DFT results

Within SCAN, GaB3N3P (space group Pmm2) (remark: doubtful) is found to have a hole mass (harmonic mean over directions) of 0.622 m_e.
NaAgAs (space group P63/mmc) was studied in PET-MAD-S 1.6 (machine-learned potential), where its lowest optical phonon at the zone centre (negative if imaginary) equals -59.18 cm⁻¹.
HfGeZrTiO8 (space group I-4) ((001) biaxial strain, ε = +2.4%) was studied in DFT-r2SCAN, where its volume equals 10.8 Å³/atom.
Within DFT-PBEsol, antifluorite Li2O (at 1.5 gigapascals) is found to have a calculated smallest direct gap of 5.477 eV.
Within LAK, Pb2ZrTiO6 (space group I4mm) is found to have an energy of formation of -2.74 eV/atom.
Ti4GeCSn2 (space group Pm) was studied in DFT-PBE, where its calculated band gap equals 0.00 eV.
Within rSCAN, ordered Si0.5Ge0.5 (space group Pmma) ((100) biaxial strain, ε = -2%) is found to have a calculated band gap of 0.40 eV. In the lab, Si0.5Ge0.5 (alloy, amorphous) shows an optical gap of 1.45 eV (film, hydrogenated a-Si,Ge:H, about 50 at.% Ge, glow discharge, Tauc plot).
Within DFT-PBEsol, LaCoAsO (space group P4/nmm) (at 4 gigapascals) is found to have a net moment of 0.13 μB/atom. In experiments on LaCoAsO (P4/nmm) at ambient pressure, the saturation moment per atom is 0.0975 μB (powder, VSM).